We ran DFT-r2SCAN on cubic K1 Mo1 O3 in Pm-3m, No. 221 and found that its width of the clear window above the lowest plasmon is 1.18 eV, its width of the hyperbolic range of photon energy is 0.00 eV, its chroma C* is 77, its lightness L* is 53, its redness a* is 68 and its yellowness b* is 35. We ran DFT-HSE06 on Ag2HgI4 in P-4m2 and found that its computed band gap is 2.0 eV. Experiment gives Ag2HgI4 (I-4) a band gap of 2.45 eV (nanostructure, diffuse reflectance). When BaAuTl2Bi in Cmcm is calculated with DFT-r2SCAN, the density is 9.86 g/cm³, the energy above competing phases is 96 meV/atom, the cohesive energy is 2.85 eV/atom and the states at Fermi level is 0.48 per eV per atom. When CdZnSi2As4 in I-4 is calculated with DFT-HSE06, the computed band gap is 1.7 eV. When tetragonal Au4 Ho1 in I4/m, No. 87 is calculated with DFT-r2SCAN, the formation energy is -0.6 eV/atom. We ran DFT-r2SCAN on hexagonal Cu1 Sc1 Si1 in P6_3/mmc, No. 194 and found that its magnetic moment is 0.0 μB/atom. We ran DFT-r2SCAN on hexagonal Au1 B4 Ti3 in P-6m2, No. 187 (remark: the magnetic order is undecided) and found that its magnetic moment is 0.0 μB/atom. We ran r2SCAN+U on hexagonal Fe6 O7 Zn1 in P-6, No. 174 and found that its density is 5.15 g/cm³ and its energy above competing phases is 51 meV/atom. We ran r2SCAN+rVV10 on SnPo in R-3m and found that its formation energy is -0.2 eV/atom. We ran DFT-r2SCAN on tetragonal Li8 Pb5 in I4/mmm, No. 139 and found that its formation energy is -0.3 eV/atom. When orthorhombic Ac1 Se3 Y1 in Pnma, No. 62 is calculated with DFT-r2SCAN, the volume is 30 Å³/atom. When monoclinic C2 Cs1 O2 in C2/m, No. 12 is calculated with HSE06, on the structure from r2SCAN, the electronic permittivity in HSE06 is 2.61. We ran r2SCAN+D4 on Bi2Po2Te in P-3m1 and found that its volume is 37 Å³/atom. We ran DFT-r2SCAN on trigonal Ni2 S3 Tl1 in P-3m1, No. 164 and found that its electronic permittivity is 19.71, its lowest optical vibration at Γ is 43 cm⁻¹ and its highest vibration at Γ, with the longitudinal shift is 376 cm⁻¹. We ran r2SCAN+D4 on monoclinic Nb1 O5 Ta1 in Cc, No. 9 and found that its static dielectric constant is 33. When shandite Rh3Sn2S2 is calculated with r2SCAN+rVV10 (remark: the magnetic order is undecided), the magnetic moment is 0.1 μB/atom. We ran GW (G0W0@r2SCAN) on NaLuTi2O6 in Pmn21 and found that its computed band gap is 4.4 eV. When tetragonal Au3 Lu2 Na1 in P4/mmm, No. 123 is calculated with DFT-r2SCAN, the formation energy is -0.7 eV/atom. We ran r2SCAN+rVV10, for the best-conducting or the mean polarisation on HfSiSe in P4/nmm and found that its energy of the lowest plasmon for the best-conducting or the mean polarisation is 20.67 eV. We ran DFT-r2SCAN on orthorhombic thorium pyrophosphate in P2_12_12_1, No. 19 and found that its magnetic moment is 0.0 μB/atom. When hexagonal ordered ZrBr1.5Cl1.5 in P-62m, No. 189 is calculated with r2SCAN+rVV10, the density is 3.80 g/cm³ and the cohesive energy is 4.39 eV/atom. We ran DFT-r2SCAN on monoclinic Be2 Na2 O3 in C2/m, No. 12 and found that its electronic permittivity is 2.64, its lowest optical vibration is 164 cm⁻¹, its highest vibration at Γ, with the longitudinal shift is 1106 cm⁻¹ and its polar coupling factor 1/ε∞ − 1/ε0 is 0.259. We ran a learned potential, quasi-harmonic to first order, on a structure that the potential relaxed and DFT didn't on LuCuBC in P4/nmm and found that its thermal expansion along c at 300 K by a learned potential is 8.9 10⁻⁶/K. We ran DFT-HSE06 on triclinic Cs2 O7 Zr3 in P-1, No. 2 and found that its computed least direct gap is 5.67 eV. We ran DD-r2SCANH with spin-orbit coupling on monoclinic Ca1 H4 I2 Si2 in C2/m, No. 12 and found that its excess of the least direct gap over the band gap by DD-r2SCANH is 0.42 eV. When monoclinic Ge1 Rb3 S3 in C2/m, No. 12 is calculated with the Bethe-Salpeter equation (on r2SCAN's bands), the binding energy of the lowest singlet exciton by the Bethe-Salpeter equation is 0.791 eV, the height of the first bright exciton above the lowest singlet is 0.000 meV, the separation of the lowest singlet from the first that isn't dark is 0.000 meV, the total oscillator strength of the first bright exciton is 0.55 per nm³, the best-polarised oscillator strength of the first bright exciton is 1.7 per nm³ and the height of the lowest singlet exciton above the lowest triplet is 357.1 meV. When cubic Au1 Ca2 In1 in Fm-3m, No. 225 is calculated with DFT-r2SCAN, the density is 6.32 g/cm³, the energy above competing phases is 84 meV/atom, the cohesive energy is 3.13 eV/atom and the states at Fermi level is 0.53 per eV per atom. When Sb2O3 in Cmc21 is calculated with HSE06+D3, the computed band gap is 3.8 eV. Experimentally, Sb2O3 (Fd-3m) has an optical gap of 4.0 eV (roughly, for indirect transitions, at an unstated temperature, by optical measurements). When cubic Ca3 H1 In1 in Pm-3m, No. 221 is calculated with DFT-r2SCAN, the volume is 25 Å³/atom. When MnAs2O6 in P-31m is calculated with r2SCAN+U, the formation energy is -1.6 eV/atom. We ran Boltzmann equation in r2SCAN on orthorhombic Cu2 O4 Sr1 in Ibam, No. 72 (temperature: 300) and found that its mean lattice thermal conductivity at 300 K by the Boltzmann equation in r2SCAN is 10.92 W/(m K), its lattice thermal conductivity in its worst direction at 300 K by the Boltzmann equation in r2SCAN is 4.02 W/(m K), its ratio of the best direction's lattice thermal conductivity to the worst's at 300 K by the Boltzmann equation in r2SCAN is 5.91, its mean width of the phonons, as a share of their frequency, at 300 K by the Boltzmann equation in r2SCAN is 1.6 % and its share of the lattice thermal conductivity that is tunnelling between modes at 300 K by the Boltzmann equation in r2SCAN is 4 %. When KP2N3F2 in P31m is calculated with G0W0@r2SCAN, before the exciton, the computed band gap by G0W0, before the exciton is 8.10 eV.